Simulation summary

MgTa2O6 (space group #44); PBEsol; atomic volume: 12 A^3/atom; vs measured: MgTa2O6 (P42/mnm): volume 11.38 Å³/atom (diffraction)
A15 V3Sn, uniaxial strain ε = -1% along [110]; r2SCAN (remark: without LO-TO splitting); highest Γ-point phonon frequency: 267 cm^-1
ordered Hg0.75Zn0.25Te (space group #160); Stillinger-Weber (force field); atomic volume: 32 A^3/atom
Ag3Au3TaNbS8 (space group #21); r2SCAN+D3(BJ); me*: 0.38 m₀
V2Ga (space group #139); HSE06; single-crystal elastic constant C13: 109.7 GPa; single-crystal elastic constant C33: 265.0 GPa; single-crystal elastic constant C44: 120.3 GPa; Poisson's ratio (Voigt–Reuss–Hill average): 0.252; isotropic aggregate VP: 6.697 km/s; shear sound speed (polycrystalline): 3.854 km/s
CdPbSe2 (space group C2/m); PBEsol (remark: doubtful); static relative permittivity: 88
LiTiPdGa (space group #216); PBEsol; harmonic average of the effective mass of holes over crystal directions: 1.040 m₀; shear modulus (VRH average): 69.16 GPa; VRH Young's modulus: 176.4 GPa; single-crystal elastic constant C11: 174.6 GPa; single-crystal elastic constant C12: 108.8 GPa
BaAu5Zn (space group #119); PBEsol (remark: doubtful); average DOS within approximately ±0.2 eV of the Fermi level: 0.413 states/eV per atom
FeO2 (space group #102), uniaxial strain ε = +1.6% along [100]; PBEsol; c: 2.813 Å; density: 5.617 g/cc; average nearest-neighbor distance: 1.829 Å; shortest bond length from O to its first coordination sphere: 1.829 Å; maximum first-shell O–neighbour separation r_max: 1.863 Å; mean ε_trans: -0.720 %
zinc-blende MgSe, (110) biaxial strain, ε = -0.75%; MS1; E_strain: 0.821 meV atom⁻¹; mean biaxial stress (tension positive): -0.633 GPa
ordered LiIn0.5Ga0.5Se0.5Te1.5 (space group #1), pressure: 6 GPa; rev-vdW-DF2; atomic volume: 23 A^3/atom
ZrAg2In (space group F-43m); HSE06 (remark: doubtful: it includes the strain energy of another functional's geometry); formation energy: -0.1 eV atom⁻¹
ordered K0.5Li0.5NbO3 (space group #160); r2SCAN (remark: without LO-TO splitting); highest Γ-point phonon frequency: 928 cm^-1
NaScAg2Cl6 (space group #146), (0001) biaxial strain, ε = +0.75%; PBEsol; lowest zone-center optical phonon frequency (negative if imaginary): 34.87 cm^-1; one-third of the trace of the high-frequency dielectric tensor: 3.877; polarization-averaged long-wavelength refractive index: 1.969; Δn (ne − no): -0.043
AgRbK2OI2 (space group #107); LDA (remark: without LO-TO splitting); highest Γ-point phonon frequency: 498 cm^-1
ZrGeO4 (space group I41/amd), -0.5% biaxial strain in the (001) plane; r2SCAN; out-of-plane strain ε⊥ for the (001) orientation: 0.342 %